First-principles data

| formula | symmetry | case | method | remark | result | experiment |
|---|---|---|---|---|---|---|
| LaIrAl | P-62m | - | DFT-PBEsol | - | DOS near EF (about ±0.2 eV) 0.748 states/eV per atom; G_VRH 35.20 GPa; Young's modulus (Voigt–Reuss–Hill average) 95.50 GPa; single-crystal elastic constant C11 138.6 GPa; single-crystal elastic constant C12 80.02 GPa; single-crystal elastic constant C13 101.1 GPa | - |
| Nb-Cr-Co compound NbCrCo | Imma | - | DFT-PBEsol | - | DOS near EF (about ±0.2 eV) 1.365 states/eV per atom | - |
| In2SiS | R-3m | - | HSE03 | - | DOS near EF (about ±0.2 eV) 0.353 states/eV per atom; mean carrier speed at the Fermi energy 8.988 10⁵ m/s | - |
| Co-Fe compound Co2Fe3 | C2/m | biaxially strained by +2.4% in the (001) plane, cell otherwise fixed | DFT-r2SCAN | - | DOS near EF (about ±0.2 eV) 0.440 states/eV per atom; spin polarisation in the vicinity of the Fermi level -37.42 %; maximum site-projected spin moment 2.906 μB; E(ε) − E(0) 18.69 meV/atom; half-trace of the in-plane stress tensor (compression negative) 10.25 GPa | - |
| Ti3Cu4 | I4/mmm | - | rev-vdW-DF2 | - | DOS near EF (about ±0.2 eV) 0.537 states/eV per atom; spin polarisation in the vicinity of the Fermi level 0.10 %; maximum site-projected spin moment 0.300 μB | ordered moment 0.17 μB (single crystal, for Ti, 5 K, single-crystal neutron diffraction) |
| Ir-Al compound IrAl4 | R-3m | - | DFT (LDA) | - | DOS near EF (about ±0.2 eV) 0.414 states/eV per atom | - |
| HfTiC | Pmn21 | - | HSE03 | - | DOS near EF (about ±0.2 eV) 0.468 states/eV per atom | - |
| Ga4GeBi2Se | I-42m | - | r2SCAN+rVV10+SOC | - | DOS near EF (about ±0.2 eV) 0.037 states/eV per atom | - |
| Ta-Mo-Pt compound TaMoPt2 | Pmmm | - | DFT-PBEsol | - | DOS near EF (about ±0.2 eV) 0.759 states/eV per atom; mean carrier speed at the Fermi energy 3.777 10⁵ m/s; G_VRH 144.0 GPa; Young's modulus (Voigt–Reuss–Hill average) 370.0 GPa; unscreened plasma energy averaged over polarisation directions 5.172 eV; orientation-averaged ρλ product 9.748 10⁻¹⁶ Ω m² | - |
| Hg-Ni compound HgNi | Pm-3m | at the lattice parameters of AuNi | r2SCAN+rVV10 | - | DOS near EF (about ±0.2 eV) 0.517 states/eV per atom; mean carrier speed at the Fermi energy 6.407 10⁵ m/s; maximum site-projected spin moment 0.000 μB | - |
| ordered Sn0.5Ge0.25Si0.25 | Pmm2 | uniaxially strained by -2.25% along [010], zero transverse strain | DFT-PBEsol | - | DOS near EF (about ±0.2 eV) 0.072 states/eV per atom; E(ε) − E(0) 4.782 meV/atom; stress along the uniaxial loading direction (positive for tension) -2.443 GPa | - |
| Si3C | Pmn21 | biaxially strained by -1.5% in the (100) plane, cell otherwise fixed | DFT-PBEsol | - | DOS near EF (about ±0.2 eV) 0.121 states/eV per atom; E(ε) − E(0) 7.316 meV/atom; half-trace of the in-plane stress tensor (compression negative) -5.631 GPa | - |
| Ni-Co compound Ni3Co | Pm-3m | at the lattice parameters of Ni3Sn | DFT-PBEsol | - | DOS near EF (about ±0.2 eV) 1.831 states/eV per atom; mean carrier speed at the Fermi energy 1.888 10⁵ m/s; spin polarisation in the vicinity of the Fermi level -82.78 %; maximum site-projected spin moment 1.912 μB | unstrained Ni3Co (Fm-3m): ordered moment 1.9 μB (for Co, neutron diffraction) |
| Sc2N (scandium nitride) | I41/amd | - | DFT-r2SCAN | - | DOS near EF (about ±0.2 eV) 0.935 states/eV per atom; unscreened plasma energy averaged over polarisation directions 2.461 eV; in-plane Drude plasma frequency 2.242 eV; c-axis Drude plasma frequency 2.849 eV; orientation-averaged ρλ product 18.55 10⁻¹⁶ Ω m²; resistivity–mean free path product in the basal plane 19.52 10⁻¹⁶ Ω m² | - |
| YCdSi | P-62m | on the lattice of YAgSi | DFT-PBEsol | - | DOS near EF (about ±0.2 eV) 0.713 states/eV per atom | - |
| Zr2GeC | R3m | - | HISS | - | DOS near EF (about ±0.2 eV) 0.340 states/eV per atom; mean carrier speed at the Fermi energy 6.830 10⁵ m/s; G_VRH 104.1 GPa; Young's modulus (Voigt–Reuss–Hill average) 255.6 GPa; single-crystal elastic constant C11 296.4 GPa; single-crystal elastic constant C12 81.39 GPa | - |
| Ti2VB2 | P4/mbm | - | DFT-r2SCAN | - | DOS near EF (about ±0.2 eV) 0.889 states/eV per atom | - |
| La-Ga-Al compound LaGa2Al4 | Cmmm | - | DFT-HSE06 | - | DOS near EF (about ±0.2 eV) 0.458 states/eV per atom | - |
| Mo4CoSi (molybdenum cobalt silicide) | I422 | - | GAM | - | DOS near EF (about ±0.2 eV) 0.980 states/eV per atom | - |
| K2CdF6 (potassium cadmium fluoride) | Fm-3m | - | DFT-PBEsol | doubtful: a missing or small moment may come from starting with too little spin, or none | DOS near EF (about ±0.2 eV) 0.889 states/eV per atom | - |
| Sc-Zr-Ni-Al compound ScZrNi4Al2 | P-6m2 | - | HSE12s+SOC | - | DOS near EF (about ±0.2 eV) 0.592 states/eV per atom | - |
| YNiHgGe2 (yttrium nickel mercury germanide) | I-4m2 | +2.25% biaxial strain parallel to (001) | HISS | - | DOS near EF (about ±0.2 eV) 0.184 states/eV per atom; E(ε) − E(0) 9.611 meV/atom; half-trace of the in-plane stress tensor (compression negative) 3.405 GPa | - |
| Mo6B3C | Amm2 | - | DFT-r2SCAN | - | DOS near EF (about ±0.2 eV) 0.476 states/eV per atom | - |
| Au3GaAlSb5 (gold gallium aluminum antimonide) | R3m | - | AM05 | - | DOS near EF (about ±0.2 eV) 0.524 states/eV per atom | - |